LiMg2Sn (Cm), (010) surface, 10.0 Å film | PBEsol | calculated bandgap energy 0.00 eV
ordered GaSe0.5S0.5 (P3m1), free-standing 2D crystal, 2 layers | PBE+D3(BJ) | calculated bandgap energy 1.68 eV
Pt2GeSi, (100) film, about 8 Å thick ({110} on the underlying tetragonal axes), with Sn for the outermost Ge | PBE | calculated bandgap energy 0.00 eV
Sn3MgO4 (I4mm), free-standing 2D crystal, 1 layer | PBE0@PBE | calculated bandgap energy 4.15 eV
ordered W0.5Mo0.5Se2 (C2/m), free-standing 2D crystal, 3 layers | LDA | calculated bandgap energy 1.03 eV [experiment: W0.5Mo0.5Se2 (monolayer, P63/mmc): optical gap = 1.57 eV (monolayer, 300 K, photoluminescence)]
corundum-type In2O3 (R-3c) | r2SCAN | calculated bandgap energy 1.82 eV [experiment: optical gap = 3.7 eV (corundum (α))]
Al4ZnAg2Pd (Amm2) | PBEsol | calculated bandgap energy 0.00 eV
ordered YSc0.5Ga0.5AlN3 (C2) | r2SCAN | calculated bandgap energy 1.54 eV
Hg3B2O6 (R-3c), free-standing 2D crystal, 2 layers | PBE+D3(BJ) | calculated bandgap energy 3.01 eV
WC-type TaC (P-6m2), (11-20) surface, 7.6 Å film | PBE | calculated bandgap energy 0.00 eV
Ti3CN2 (Immm), (001) slab, 4.5 Å film | WC | calculated bandgap energy 0.00 eV
W2Nb (Fmmm) | LDA | calculated bandgap energy 0.00 eV
NaInF4 (R-3m), (11-20) surface, 7.8 Å film | HSE06@PBE | calculated bandgap energy 6.20 eV
WTiSi4 (F222) | optB88-vdW | calculated bandgap energy 0.00 eV
2H-GaAs, (10-10) slab, 17.5 Å film | PBE0@PBE | calculated bandgap energy 1.90 eV [experiment: GaAs (phase not stated): band gap = 1.43 eV (low-temperature grown)]
Ta3AlCN3 (Pmm2) | LAK | calculated bandgap energy 0.00 eV